Simulation summary

With DFT-PBEsol, we obtain for the (0001) surface of SnTe2 in P-3m1 (11.3 Å film) a mean density of states in a window of roughly ±0.2 eV centred on EF of 0.398 states/eV per atom.
Calculations on Pd4Mo(10-11) surface in No. 166 (9.5 Å thick film) with DFT-PBEsol (remark: doubtful) yield a mean density of states in a window of roughly ±0.2 eV centred on EF of 1.316 states/eV per atom.
Calculations on V(O)^0 (6-fold site) in Mg6SiO8 in No. 225 (60-atom supercell) with DFT-r2SCAN yield a mean outward relaxation of the nearest neighbours around the defect of 0.004 Å and a maximum host-atom displacement of 0.007 Å.
With vdW-DF3-opt1, we obtain for La3N2S(11-20) surface in No. 164 (5.7 Å thick film) (remark: doubtful: it includes the strain energy of another functional's geometry) a surface formation energy of 1.5 J/m2.
With PET-OMat-S (machine-learned potential), we obtain for the (11-20) surface of Sc4Pt3Ga in R-3m (6.9 Å film) a surface formation energy of 1.1 J/m2.
Calculations on Au(Co) (16-fold site) in Co5Zr in No. 216 (1 of 20 replaced) with DFT-r2SCAN yield a cell parameter a of 6.752 Å, an avg. dopant–NN distance (16 neighbors) of 2.852 Å and a relative variation of the volume per atom of 1.599 %.
With DFT-PBEsol, we obtain for BiSc2Se in No. 160 a volume of 23 A^3/atom.
With DFT-HSE06, we obtain for Sc(i)^0 in Sc5CSe4 in No. 87 (30-atom supercell) a mean density of states in a window of roughly ±0.4 eV centred on EF of 0.363 states/eV per atom.
Calculations on Bi(Sn) in perovskite cadmium metastannate (1 of 8 replaced) with DFT-HSE06 (remark: doubtful) yield a calculated max. energy gap near EF of 1.642 eV. Experiment gives undoped CdSnO3 (Pnma) an optical gap of 3.0 eV (at an unstated temperature).
With DFT-PBEsol, we obtain for AuAg3Se2(10-10) surface in No. 155 (4.2 Å thick film) an average nearest-neighbor distance ⟨dNN⟩ of 2.548 Å, an extent of the slab's atomic coordinates along the surface normal of 2.917 Å and a minimum nearest-neighbour distance of 2.405 Å.
With BEEF-vdW, we obtain for BiCaS2Cl(100) surface in No. 12 (6.6 Å thick film) an E_vac − E_CBM of 4.2 eV.
Calculations on As(P) in CuAg2PS4 in No. 82 (1 of 4 replaced) with vdW-DF2 yield a substitutional energy of 0.6 eV.
Calculations on Mn(Sb) (5-fold site) in stibnite (antimony(III) sulfide) (1 of 16 replaced) with r2SCAN+D3(BJ) yield a cell parameter a of 11.51 Å, a lattice parameter b of 3.801 Å, a cell parameter along the c axis of 11.18 Å, an avg. dopant–NN distance (5 neighbors) of 2.410 Å and a relative variation of the volume per atom of -0.541 %.
Calculations on Sn(V) in CV2 in No. 164 (1 of 18 replaced) with DFT-PBEsol yield a mean density of states in a window of roughly ±0.4 eV centred on EF of 0.597 states/eV per atom.
With DFT-PBEsol, we obtain for CoTaZrSi2(100) surface in No. 119 (7.5 Å thick film) an average nearest-neighbor distance ⟨dNN⟩ of 2.462 Å, an extent of the slab's atomic coordinates along the surface normal of 6.189 Å and a minimum nearest-neighbour distance of 2.345 Å.
Calculations on mercury(II) selenide(100) surface in No. 59 (8.7 Å thick film) with HISS+SOC yield an E_vac − E_CBM of 4.5 eV.
With DFT-r2SCAN, we obtain for a neutral Ta vacancy in TaW2Mo in Imm2 (36-atom cell, from the pure elements) an E_f of 5.0 eV.
Calculations on Sc2TeSe(11-20) surface in No. 166 (13.8 Å thick film) with DFT-PBEsol yield a work function Φ of 3.3 eV.
Calculations on Ca(Ti) in β-AuTi3 (1 of 24 replaced) with MS1 yield a mean density of states in a window of roughly ±0.4 eV centred on EF of 1.093 states/eV per atom.
With DFT-HSE06, we obtain for the (11-20) surface of Nb4InB2P in P-6m2 (4.9 Å film) a work function Φ of 4.0 eV.
With DFT (LDA), we obtain for S(O) (4-fold site) in silver potassium carbonate in No. 73 (1 of 12 replaced) (remark: doubtful: it includes the strain energy of another functional's geometry) a substitutional energy of 2.6 eV.
Calculations on Au(Hg) (site 2 of 2) in AlHg2CuS4 in No. 82 (1 of 10 replaced) with B3PW91 (remark: doubtful) yield a calculated max. energy gap near EF of 0.701 eV.
Calculations on SnNbZr in No. 139 with OFR2 yield a mean density of states in a window of roughly ±0.2 eV centred on EF of 0.569 states/eV per atom.
Calculations on Cd(Pd) in AgPdLa2Sb4 in No. 115 (1 of 4 replaced) with DFT-PBEsol yield a mean density of states in a window of roughly ±0.4 eV centred on EF of 0.426 states/eV per atom.